Computed values

Compound; Space group; System; Functional; Remark; Calculated bandgap [eV]; expt.
NiAu; R3̄m, rhombohedral; -; optB88-vdW; -; 0.00; -
LiVO2; R3m; -; TPSS; doubtful; 0.00; -
α-quartz SiO2; P3121; -; HSE; -; 7.43; band gap 9.0 eV (quartz, approximate)
Ca₂ZrSnO₆; Amm2, orthorhombic; in the Ca₂TiSnO₆ lattice; RPBE; -; 3.04; -
stannite Cu₂CdGeSe₄; I4̄2m, tetragonal; -3.6% equibiaxial strain in (001), other strain components zero; PBEsol0; -; 1.42; unstrained Cu2CdGeSe4 (tetragonal stannite, I-42m): band gap 1.2 eV (single crystal, 300 K, optical absorption)
Zr3Ge3N8; R3; -1% biaxial strain in the (0001) plane; DFT-LDA; -; 2.23; -
HfWNbN₃; Imm2, orthorhombic; at 16 GPa; r²SCAN+rVV10; -; 0.00; -
WMoTe₄; P3̄m1, trigonal; -; HSE06@PBE; -; 1.11; -